HfZn3 (Pm-3m), on the lattice of NbZn3 by DFT-PBEsol => second-order elastic constant C44 105.5 GPa, Voigt-Reuss-Hill Poisson ratio ν_VRH 0.324, longitudinal acoustic velocity (polycrystalline average) 4.811 km/s, vt (polycrystal) 2.453 km/s, Debye characteristic temperature from elastic data 335.6 K
Fr2CaZnI6 (P-3m1) by DFT-r2SCAN => ρ 4.948 g/cm³, average nearest-neighbor distance ⟨dNN⟩ 3.179 Å, a-axis lattice constant 8.405 Å, c-axis lattice parameter 7.202 Å, average Ca-site bond length (6 nearest neighbors) 3.083 Å
Na3AuSe2 (R-3c) by DFT-r2SCAN => frequency of the lowest Γ-point optical mode (negative values denote imaginary frequencies) 50.60 cm^-1, mean clamped-ion dielectric constant 4.420, n_avg (long-wavelength limit, mean over directions) 2.103, ne − no 0.487
Hf4CB3 (Pm-3m) by DFT-PBEsol => ΔHf -0.56 eV atom⁻¹
Nb2VMn3 (P4/mmm), +1% biaxial strain in the (110) plane by DFT-HSE06 (remark: without LO-TO splitting) => ω_max(Γ) 356 cm^-1
Mn2PtGe (P4/mmm) by DFT-r2SCAN (remark: without LO-TO splitting) => ω_max(Γ) 247 cm^-1
ordered In0.25Ga0.25Al0.5Sb (Cm) by DFT-r2SCAN => conduction-band effective mass 0.08 mₑ
SnSi6C (P3m1) by GFN1-xTB (tight binding) => DOS within ~0.2 eV of EF 0.329 states/eV per atom
CuPt-type In0.5Al0.5P, +1% uniaxial strain along [0001] by DFT-HSE06 => calculated minimum direct energy gap 2.334 eV [experiment: In0.5Al0.5P (zincblende random alloy, F-43m): smallest direct gap 2.6 eV (film, low-temperature optical absorption)]
TiMoCN (P31m) by DFT-r2SCAN => ΔHf -0.61 eV atom⁻¹
trititanium aluminide (I4/mmm) by DFT-PBEsol => volume 16.1 Å³ per atom [experiment: Ti3Al (P63/mmc): volume 16.72 Å³/atom (300 K, diffraction)]
SiC (Cmmm) by DFT-r2SCAN => calculated Eg 0.00 eV [experiment: SiC (phase not stated): band gap 2.3 eV (298 K, one of two polymorphs)]
GaB3PAs3 (Cm) by SCAN+rVV10 => calculated minimum direct energy gap 0.741 eV
KLi2Sb (Fm-3m) by AM05 => harmonic mean of the directional hole effective masses 0.229 mₑ, shear modulus (VRH average) 15.17 GPa, aggregate Young's modulus Y (VRH) 37.87 GPa, second-order elastic constant C11 56.27 GPa, second-order elastic constant C12 9.47 GPa
InGa2Al3Sb6 (P3m1), at 1 GPa by HSEsol => volume 28.9 Å³ per atom
AlGa3O4F4 (P3m1) by rVV10 => ρ 4.413 g/cm³, average nearest-neighbor distance ⟨dNN⟩ 1.877 Å, a-axis lattice constant 6.479 Å, c-axis lattice parameter 3.893 Å, average O-site bond length (3 nearest neighbors) 1.871 Å
SrZn2O3 (Immm) by AFQMC => E_coh 4.227 eV atom⁻¹
YPt (Cmcm) by DFT-r2SCAN => DOS within ~0.2 eV of EF 0.675 states/eV per atom, Fermi velocity averaged over the Fermi surface 4.845 10⁵ m/s, direction-averaged ωp 4.972 eV, orientationally averaged ρλ figure of merit 11.73 10⁻¹⁶ Ω m²
InB3P3As (P3m1) by SCAN+rVV10 => ΔHf -0.08 eV atom⁻¹
Sc2ZnSi2 (P4/mbm) by r2SCAN+rVV10 => volume 17.1 Å³ per atom
KVF2Cl2 (P4/mmm) by r2SCAN+SOC => total magnetic moment per atom 0.33 Bohr magnetons per atom
InGa3PBi3 (Pmm2) by DFT-PBEsol => DOS within ~0.2 eV of EF 0.158 states/eV per atom, shear modulus (VRH average) 18.63 GPa, aggregate Young's modulus Y (VRH) 49.25 GPa, Voigt-Reuss-Hill Poisson ratio ν_VRH 0.322, longitudinal acoustic velocity (polycrystalline average) 3.224 km/s, vt (polycrystal) 1.652 km/s
ceria (CeO2) (Fm-3m), -1% biaxial strain in the (001) plane by DFT-PBEsol => volume 12.9 Å³ per atom [experiment: unstrained CeO2 (Fm-3m): volume 13.18 Å³/atom (298 K, diffraction)]
Ag2ZrF6 (P-31m) by GW (G0W0 from r2SCAN) => calculated Eg 5.55 eV